First-principles data

- Au2RbPSe4 (I222, no. 23), ε_biax = +2.25% in the (001) plane, all other strains zero: rev-vdW-DF2 harmonic mean of the directional hole effective masses 0.826 m_0
- SnCdGePAs (P1, no. 1): r2SCAN meta-GGA mean atomic volume 24.1 Å^3/atom
- Al4InP4As (I-4, no. 82): rSCAN harmonic mean of the directional hole effective masses 0.319 m_0
- TiMoCo3Ga3 (P-4m2): DFT (PBEsol) computed band-gap energy 0.00 eV
- Sc3S4 (C2/m): DFT (PBEsol) mean atomic volume 19.3 Å^3/atom
- Nb6ZnBi2 (P-62m): DFT (PBEsol) lowest zone-centre optic mode frequency (negative when imaginary) 42.55 1/cm
- In3BP3As (Amm2): PET-OMat-S (machine-learned potential) heat of formation 0.05 eV/atom
- Au3Pd2La2 (C2/m, no. 12), -1.5% equibiaxial strain in (010): r2SCAN meta-GGA mean atomic volume 21.5 Å^3/atom
- Ca6Pt2Au (P-31m): PET-OMat-S (machine-learned potential) shear modulus (VRH average) 11.20 GPa, Young's modulus (Voigt–Reuss–Hill average) 29.29 GPa, single-crystal elastic constant C11 40.86 GPa, single-crystal elastic constant C12 20.87 GPa, single-crystal elastic constant C13 19.29 GPa, single-crystal elastic constant C33 31.14 GPa
- Ba2MgSeO6 (Fm-3m): HSE06 hybrid DFT optical reflectance for 589 nm light 11.14 %, real refractive index (589 nm) 2.002, k at 589 nm 0.000, real refractive index (193 nm) 2.022, k at 193 nm 0.062
- LaHfNO2 (Pmma), at 7.5 GPa: r2SCAN+rVV10 harmonic mean of the directional hole effective masses 0.618 m_0
- UGeS (P4/nmm, no. 129): HSE06 hybrid DFT mean atomic volume 20.6 Å^3/atom [experiment: volume 20.11 Å³/atom (diffraction)]
- MnGeTe3 (R-3), spins ferromagnetic: N12 electronic density of states near the Fermi level (within about 0.4 eV) 0.745 states/eV per atom, spin polarization near EF -18.65 %, largest single-site spin moment (m_max) 3.174 μ_B
- Zn4Si3GeO12 (P-1, no. 2): rigid-ion Morse (force field) mean atomic volume 8.7 Å^3/atom
- Ga2Pd5Sr (Immm, no. 71), +1.2% equibiaxial strain in (100): r2SCAN meta-GGA longest Sr–neighbour distance in the first coordination sphere 3.934 Å, lattice strain perpendicular to the (100) planes -1.333 %
- Ga4TiO8 (C2/m), +4.5% shear strain between [001] and [010]: r2SCAN meta-GGA average nearest-neighbor distance 1.873 Å, minimum distance from O to its nearest neighbors 1.827 Å, longest O–neighbour distance in the first coordination sphere 2.122 Å